[GGA-PBEsol] Zr2CN (#166): volume = 12.3 A^3/atom
[GGA-PBEsol] Fe-Ni compound FeNi3 (#47): volume = 10.6 A^3/atom [experiment: FeNi3 (Pm-3m): volume 11.14 Å³/atom (diffraction)]
[GGA-PBE] Nb-W compound NbW2 (#69): volume = 16.7 A^3/atom
[PET-MAD-S 1.6 (machine-learned potential)] PbGeC14 (Imm2): volume = 8.0 A^3/atom
[PET-OMAD-S (machine-learned potential)] Au-Cd compound Au3Cd (#221), at 12 GPa: volume = 16.2 A^3/atom [experiment: Au3Cd (P4/mmm) at ambient pressure: volume 17.46 Å³/atom (diffraction)]
[optB86b-vdW] TaWC2 (tantalum tungsten carbide) (#123): volume = 10.8 A^3/atom
[optB88-vdW] Ge3S2Se (#164): volume = 21.3 A^3/atom
[LDA+U] YNbC2 (yttrium niobium carbide) (#166): volume = 12.7 A^3/atom
[GGA-PBE] PbSb2O6-type SrSb2O6: volume = 15.1 A^3/atom [experiment: volume 14.35 Å³/atom (294 K, diffraction)]
[PET-MAD-S 1.6 (machine-learned potential)] SnAs2Se4 (I-4m2): volume = 24.4 A^3/atom
[rev-vdW-DF2] WMo3Te8 (tungsten molybdenum telluride) (#44), +2% biaxial strain in the (010) plane: volume = 26.1 A^3/atom
[Stillinger-Weber (force field)] Hg2Cd4SeS5 (#156): volume = 25.4 A^3/atom